rock-salt tantalum(IV) carbide was studied in SevenNet-l3i5 (machine-learned potential), where its atomic volume equals 11.2 Å^3/atom. In the lab, TaC (Fm-3m) shows a volume of 11.04 Å³/atom (diffraction).

Within PBE, NbTiCSi (space group P4/mmm, tetragonal) is found to have an atomic volume of 13.7 Å^3/atom.